First-principles data

Q: What does GW (G₀W₀@PBE) give for anatase-type O2Zr (+3% biaxial strain in (001), no Poisson relaxation)?
A: The calculated band gap is 5.3 eV.
In the lab, unstrained O2Zr (phase not stated) shows a band gap of 5.6 eV (nominal reported gap).

Task: estimate the PBEsol+SOC result for a sheet of Pt3Te2 (-1% biaxial strain in its plane).
Answer: calculated band gap 0.0 eV

Q: What does PW91 give for CMg2Na2S (P4mm, no. 99) ((001) biaxial strain, ε = -1.5%)?
A: The calculated band gap is 0.8 eV.

Task: estimate the GGA-PBE result for MoO12Te3 (P4/mmm, no. 123).
Answer: calculated band gap 0.0 eV

Task: estimate the GGA-PBE result for CSi2 (P-3m1, no. 164) (under uniaxial strain of -0.75% in the [11-20] direction).
Answer: calculated band gap 0.0 eV

Task: estimate the GGA-PBE result for CN2Ta6 (P312, no. 149) (+1.6% biaxial strain in (10-10), no Poisson relaxation).
Answer: calculated band gap 0.0 eV

Q: What does DFT-LDA give for Mn2O4Zn (Imma, no. 74) ((001) biaxial strain, ε = +1%) (remark: doubtful: the gap is so narrow that the bands may be crossed or inverted)?
A: The calculated band gap is 0.0 eV.
In the lab, Mn2O4Zn (spinel, I41/amd) shows a band gap of 1.7 eV (p-type).

Task: estimate the r²SCAN result for AuCoNbY (Amm2, no. 38).
Answer: calculated band gap 0.0 eV

Task: estimate the rVV10 result for a sheet of GeBi2Se2Te2.
Answer: calculated band gap 0.3 eV

Q: What does r²SCAN give for NbO10TaV2 (Pm, no. 6)?
A: The calculated band gap is 2.0 eV.

Task: estimate the DFT-LDA result for SZr (P4/nmm, no. 129) (-2.25% biaxial strain in (001), no Poisson relaxation).
Answer: calculated band gap 0.0 eV
When unstrained SZr (NaCl type, Fm-3m) is measured, the band gap is 0 eV (a metal, no gap).

Task: estimate the HSE06@PBE result for La4O12Si2Zr (R-3, no. 148).
Answer: calculated band gap 6.2 eV

Q: What does GW (G₀W₀@PBE) give for AlGaO6Sc2 (P-6m2, no. 187)?
A: The calculated band gap is 5.1 eV.

Task: estimate the GFN1-xTB (tight binding) result for Ge7Si4Sn (Cm, no. 8) (remark: doubtful: so small a gap may close between the k-points).
Answer: calculated band gap 0.1 eV

Q: What does r²SCAN give for C14 Laves phase Fe2Ti (under uniaxial strain of +3.6% in the [0001] direction) (remark: doubtful)?
A: The calculated band gap is 0.0 eV.

Task: estimate the HSE06@PBE result for a sheet of SnBi2Te4.
Answer: calculated band gap 0.9 eV

Q: What does r²SCAN give for Co3Se4 (C2/m)?
A: The calculated band gap is 0.0 eV.

Q: What does HSE06@PBE give for GeHf3O8 (P-43m, no. 215) ((111) biaxial strain, ε = +2%)?
A: The calculated band gap is 6.1 eV.

Task: estimate the GGA-PBEsol result for Al4CdSe8Zn (C2, no. 5).
Answer: calculated band gap 2.1 eV

Q: What does HSE give for BiNaO6Ti2 (R3, no. 146) (under uniaxial strain of +1.6% in the [0001] direction)?
A: The calculated band gap is 4.1 eV.
Measurements on unstrained Bi0.5Na0.5TiO3 (rhombohedral perovskite, R3c) find a band gap of 3.07 eV (powder, UV-vis absorption).

Task: estimate the HSE06@PBE result for GeSi (I-4m2, no. 119) (uniaxial ε_[110] = +3%, ε⊥ = 0).
Answer: calculated band gap 0.9 eV
Experiment gives Si0.5Ge0.5 (alloy, amorphous) an optical gap of 1.45 eV (film, hydrogenated a-Si,Ge:H, about 50 at.% Ge, glow discharge, Tauc plot).

Q: What does WC give for alpha-ClCs (external pressure of 1.5 GPa)?
A: The calculated band gap is 5.1 eV.
Measurements on ClCs (ClCs type, Pm-3m) at ambient pressure find a band gap of 8.3 eV (mostly low-temperature values).

Task: estimate the HSE result for Ga2InO6Sc (R3, no. 146) ((0001) biaxial strain, ε = +2.4%).
Answer: calculated band gap 4.1 eV

Q: What does GGA-PBE give for ZrTiSi2 (Cmmm)?
A: The calculated band gap is 0.0 eV.

Q: What does DFT-LDA give for GaIn3O6 (Cm, no. 8) ((001) biaxial strain, ε = +1.6%)?
A: The calculated band gap is 0.8 eV.

Q: What does GGA-PBE give for C2HfZr (R-3m, no. 166) (keeping the HfTiC2 lattice)?
A: The calculated band gap is 0.0 eV.

Task: estimate the GGA-PBEsol result for NaLi5P2 (P3m1).
Answer: calculated band gap 0.8 eV

Q: What does GW (G₀W₀@PBE) give for 2H-SSeW (P63mc, no. 186) ((0001) biaxial strain, ε = +1%)?
A: The calculated band gap is 1.1 eV.
As measured, SSeW (P3m1) has an optical gap of 1.89 eV (film, 1 layer, 4 K, reflectance contrast and photoluminescence).

Q: What does HSE give for a sheet of S2Zr (+1.5% uniaxial strain along the shortest lattice vector, other dimensions fixed)?
A: The calculated band gap is 1.9 eV.

Q: What does GW (G₀W₀@PBE) give for Ge3Si (P-4m2, no. 115) (remark: doubtful: the result may have an error that comes from the set-up or the analysis)?
A: The calculated band gap is 0.0 eV.

Q: What does HSE06@PBE give for BeCdSSe (P3m1, no. 156)?
A: The calculated band gap is 1.9 eV.

Task: estimate the GGA-PBE result for Al2Co2Ti (I4mm, no. 107) (under uniaxial strain of -2% in the [100] direction).
Answer: calculated band gap 0.0 eV